First-principles data

[DFT (r2SCAN)] orthorhombic Mg6Ir(221) slab [Cmcm, #63]: γ_surf = 0.94 J/m^2
[r2SCAN+U] monoclinic YCr2SbO8 [P21, #4]: atomic volume = 13.6 Å³/atom
[DFT (r2SCAN)] SmZrSn [I4/mmm] (remark: 4f moments left out): largest local moment = 0.69 Bohr magnetons, saturation magnetisation μ_0M_s = 0.24 T, absolute spin polarisation at the Fermi level = 23 %, min(E_non-FM) − EFM = 65 meV per magnetic atom
[r2SCAN+rVV10] triclinic Cu13Si2 [P-1, #2]: formation energy = -0.03 eV atom⁻¹
[DFT (r2SCAN)] orthorhombic SrIrIn4(012) slab [Pmma, #51]: γ_surf = 0.85 J/m^2
[DFT (r2SCAN)] monoclinic YV3O9(101) slab [P21/m, #11]: γ_surf = 0.44 J/m^2
[DFT (r2SCAN)] tetragonal Ti2CuIn [P4/mmm, #123]: magnetic moment per atom = 0.00 μB/atom
[r2SCANh] orthorhombic LiCN (lithium cyanide) [Pnma, #62]: formation energy = -0.33 eV atom⁻¹ [measured: formation enthalpy = -121 kJ/mol]
[r2SCAN+rVV10] Dy4Tl5 [P63/mcm]: atomic volume = 26.6 Å³/atom
[DFT (r2SCAN)] hexagonal CeZnGe [P63/mmc, #194]: atomic volume = 22.3 Å³/atom
[r2SCANh] orthorhombic Na3VO4 (trisodium orthovanadate) [Pmn21, #31]: static dielectric constant κ = 4.9
[r2SCAN+U] tetragonal SrSmCoO4 [I4mm, #107]: ε∞ = 5.38, min ω_opt(Γ) = 114 1/cm, maximum zone-center phonon frequency with LO-TO splitting = 737 1/cm, lowest IR-active phonon frequency = 114 1/cm, birefringence in the static limit = 0.758
[r2SCANh] tetragonal Mg30CdZnO32 [P4/mmm, #123]: static dielectric constant κ = 10.3
[DFT (r2SCAN)] double perovskite bismuth nickel manganese oxide [P21/c, #14]: B0 = 157 GPa
[r2SCAN+rVV10] trigonal Y3CSe2(01-12) slab [P-3m1, #164]: work function φ = 2.68 eV
[DFT (r2SCAN)] cubic Ca3CdO4 [Pm-3m, #221]: formation energy = -2.74 eV atom⁻¹
[r2SCAN+rVV10] monoclinic Li2SiSe3 [Cc, #9]: volumetric mass density = 3.43 g/cc, signed distance to the hull of all other phases (positive above) = 3 meV atom⁻¹, E_coh = 3.69 eV atom⁻¹
[DFT (r2SCAN)] monoclinic ScZr4N5 [C2/m, #12], spin-orbit: if heavy: r2SCAN resistivity of a square wire of width 8 nm at 300 K, including any spin-orbit correction = 23.0 μΩ·cm
[DFT (r2SCAN)] Ca3Cr2Si4O14 [C2/c]: calculated band-gap energy = 2.48 eV
[DFT (r2SCAN)] orthorhombic Bi2GeO5 [Cmc21, #36]: volumetric mass density = 8.09 g/cc, signed distance to the hull of all other phases (positive above) = 9 meV atom⁻¹, E_coh = 4.36 eV atom⁻¹
[derived from AMSET without the carriers' screening of phonons (r2SCAN's bands fitted to HSE06's, with spin-orbit coupling), and from the phonons' Boltzmann equation (r2SCAN)] monoclinic Sr2GaGeP [P21/m, #11]: p-type zT_max at 600 K with κ_lat extrapolated from 300 K = 0.425
[HSE06+D3] Cs2SnTe4 [Pnma]: formation energy = -0.74 eV atom⁻¹
[DFT (r2SCAN)] monoclinic Tb2Cr2C3 [C2/m, #12]: volumetric mass density = 8.01 g/cc, signed distance to the hull of all other phases (positive above) = -11 meV atom⁻¹, DOS at EF = 0.43 per eV per atom
[Boltzmann equation in PET-OMat, on a structure that the potential relaxed and DFT didn't] inverse spinel diiron nickel tetraoxide [Imma, #74], temperature: 300 (remark: without scattering by spins): average phonon thermal conductivity at 300 K from Boltzmann transport with an ML potential = 21.80 W/mK, lattice thermal conductivity (LTC) along the highest-LTC direction, MLFF-based BTE, 300 K = 22.72 W/mK, κL along the lowest-κ direction at 300 K (MLIP, BTE) = 20.43 W/mK, lattice thermal conductivity anisotropy ratio κ_max/κ_min at 300 K (BTE, machine-learned potential) = 1.11, direction-averaged LTC in the isotopically pure limit at 300 K (MLP-based phonon BTE) = 22.02 W/mK, κL along a at 300 K (MLIP, BTE) = 22.72 W/mK [measured: NiFe2O4 (Fd-3m): thermal conductivity = 12.3 W/(m K) (polycrystal, 93.3% dense, 300 K, laser flash diffusivity)]